Crystal & Space group & Case & experimental value & Theory & Remark & Result \\
\hline
alpha-LiH2N & I-4 & -3% biaxial strain in the (110) plane & - & DFT (PBEsol) & - & m$_{e}$* 0.55 m_0 \\
tetragonal Rb$_{4}$Cu$_{3}$VF$_{12}$ & I4/mmm, No. 139 & - & - & PBE+U & - & lattice constant a 8.708 Å; c-axis lattice parameter 8.087 Å \\
trigonal PtCo$_{2}$Si$_{6}$ & P-3m1, No. 164 & - & - & rev-vdW-DF2 & - & atomic volume 14 A^3/atom \\
monoclinic Co$_{3}$Al$_{5}$ & Pm, No. 6 & +1% (001) biaxial strain & - & PET-OMat-S (machine-learned potential) & - & atomic volume 13 A^3/atom \\
chalcopyrite magnesium silicon diphosphide & - & +3% (001) biaxial strain & - & mBJ & - & m$_{e}$* 0.40 m_0 \\
B2 NiMn & - & (001) biaxial strain, ε$_{∥}$ = +2%, ε$_{⊥}$ = 0 & - & MEAM (force field) & - & lowest optical phonon frequency at Γ (imaginary shown as negative) 286.1 cm^-1 \\
orthorhombic RuIr$_{2}$NbO$_{8}$ & Cmm2, No. 35 & - & - & DFT-LDA & - & magnetic moment 0.0 μ_B/atom \\
BiScO3 & P3m1 & - & - & B3LYP & - & calculated E$_{gap}$ 2.7 eV \\
trigonal NbVC & P3m1, No. 156 & - & - & PET-OMat-S (machine-learned potential) & without LO-TO splitting & highest-frequency Γ mode without LO–TO splitting 614 cm^-1 \\
LaSi2TaO8 & I-4m2 & - & - & DFT (PBEsol) & doubtful & m$_{e}$* 2.15 m_0 \\
orthorhombic Ti$_{2}$CuAl & Cmmm, No. 65 & +3.6% strain applied along the [100] axis & - & r2SCAN meta-GGA & - & D(E) averaged from about 0.2 eV below to about 0.2 eV above E$_{F}$ 1.024 states/eV per atom; mean carrier speed at the Fermi energy 2.924 10⁵ m/s; energy relative to the unstrained structure 5.872 meV per atom; tension-positive uniaxial stress 3.239 GPa \\
orthorhombic ZrGeO$_{4}$ (zirconium orthogermanate) & Cmmm, No. 65 & - & ZrGeO4 (I41/a): volume 10.41 Å³/atom (diffraction) & DFT (PBEsol) & - & atomic volume 11 A^3/atom \\
rhombohedral Ba$_{4}$ZrO$_{6}$ & R-3c, No. 167 & - & - & DFT (PBE) & - & calculated E$_{gap}$ 3.1 eV \\
tetragonal MnO$_{2}$ (manganese(IV) oxide) & P4$_{2}$nm, No. 102 & -2% (001) biaxial strain & unstrained MnO2 (rutile, P42/mnm): ordered moment 2.34 μB (for Mn, neutron scattering) & DFT (PBE) & - & direction-averaged hole mass m$_{h}$ (harmonic mean) 2.075 m_0; largest on-site spin moment 2.507 Bohr magnetons; average in-plane stress (tensile positive) -7.853 GPa \\
WSeTe & P-3m1 & +2% biaxial strain in the (0001) plane & - & rev-vdW-DF2 & - & energy relative to the unstrained structure 10.01 meV per atom; average in-plane stress (tensile positive) 3.435 GPa \\
InSe & P63/mmc & - & - & PET-MAD-S 1.6 (machine-learned potential) & doubtful: it includes the strain energy of another functional's geometry & total-energy difference E − E_R3m 195.1 meV per atom \\